| compound | space group | system | method | remark | result | expt. |
|---|---|---|---|---|---|---|
| chalcostibite CuSbS2 | - | - | PET-MAD-S 1.6 (machine-learned potential) | - | formation energy -0.34 eV/atom | formation enthalpy -127 kJ/mol (at 298 K, by electromotive force measurements) |
| trigonal AlInSb2 | P3m1, #156 | neutral Al antisite on the Sb site (next to 1 Al and 3 In), 36-atom cell, chemical potentials of the pure elements | DFT (LDA) | doubtful: it includes the strain energy of another functional's geometry | formation energy 1.63 eV | - |
| α-GeSe | Pnma, #62 | free-standing 2D crystal, 2-layer-thick film | optB88-vdW | - | electron affinity 3.79 eV | GeSe (Pnma): electron affinity 4.27 eV (ionisation energy less the band gap) |
| rock salt PbSe(001) | Fm-3m, #225 | t_film = 12.2 Å | DFT (PBE) | - | electron affinity 3.49 eV | PbSe (Fm-3m): electron affinity 4.2 eV |
| rhombohedral BiSbTe3 | R3m, #160 | free-standing 2D crystal, 3-layer-thick film | rev-vdW-DF2 | - | calculated band gap 0.33 eV | - |
| tetragonal TiHfN2(110) | P4/mmm, #123 | t_film = 6.5 Å | DFT (LDA) | - | calculated band gap 0.00 eV | - |
| monoclinic MoWSi4(100) | C2/m, #12 | t_film = 15.7 Å | revPBE | - | calculated band gap 0.00 eV | - |
| Fe | Fm-3m | (110) surface, 12.0 Å film | DFT (PBEsol) | doubtful | surface energy 3.60 J/m2 | Fe (phase not stated): mean surface energy 1.95 J/m² (crystal-vapour) |
| Ga4P2AsSb | R3m | - | DFT (PBEsol) | without LO-TO splitting | highest zone-center phonon 350 cm-1 | - |
| monoclinic NbAlO4(001) | C2/m, #12 | t_film = 18.5 Å | HSE06@PBE | - | calculated smallest direct gap 5.382 eV | - |
| monoclinic CuPdIr2B2 | Cc, #9 | - | PET-MAD-S 1.6 (machine-learned potential) | - | formation energy -0.30 eV/atom | - |
| MgZn4O5 | Cm | - | HSE06@PBE | - | calculated widest gap near the Fermi level 2.785 eV; calculated gap between filled and empty levels 2.785 eV | Mg0.2Zn0.8O (wurtzite, P63mc): band gap 3.58 eV (film, 300 K, UV-Vis transmittance and reflectance) |
| MAX-phase AlTi2N | - | - | DFT (PBE) | - | density of states within about 0.4 eV of the Fermi level 0.445 states/eV per atom | - |
| SnSi2Ge3 | Imm2 | (010) surface, 18.4 Å film, hydrogen-capped | HSE06@PBE | - | calculated band gap 0.95 eV | - |
| rhombohedral PbSiAs2 | R3m, #160 | free-standing 2D crystal, 3-layer-thick film | PBE+D3(BJ) | doubtful | work function 3.58 eV | - |
| 3R-WS2 | - | free-standing 2D crystal, 2-layer-thick film | rev-vdW-DF2 | - | calculated band gap 1.43 eV | WS2 (R3m): optical gap 2.0 eV (nanostructure, 1 layer, 295 K, photoluminescence) |
| tetragonal PbAu4Ge | I-4m2, #119 | - | r²SCAN+SOC | - | energy of mixing from Au2Pb and Au2Ge in the Fd-3m structure -0.440 meV/atom | - |
| monoclinic Ga2Sc8InYN12 | C2/m, #12 | - | DFT (r2SCAN) | - | electron effective mass 0.31 m_e | - |
| Al2NP | P3m1 | (11-20) surface, 8.7 Å film | PW91 | doubtful: it includes the strain energy of another functional's geometry | surface energy 0.39 J/m2 | - |
| tetragonal GaIn2As3 | I-4m2, #119 | Se-for-As substitution (next to 2 Ga and 2 In), substitution level 1/15 | DFT (PBEsol) | - | substitution energy 0.01 eV | - |
| triclinic HfSnSi2O8 | P-1, #2 | - | RPBE | doubtful: it includes the strain energy of another functional's geometry | formation energy -2.21 eV/atom | - |
| B3 ZnO | - | - | DFT (r2SCAN) | - | volume 11.9 Å³/atom | ZnO (P63mc): volume 11.80 Å³/atom (diffraction) |
| FeB-type TiB | - | neutral H interstitial, 32-atom cell, B-rich growth conditions | DFT (PBEsol) | - | formation energy -0.51 eV | - |
| delafossite AgInO2 | R-3m | neutral Ag-on-In antisite, 28-atom cell, from the pure elements | PBE+D4 | doubtful: it includes the strain energy of another functional's geometry | formation energy 4.53 eV | - |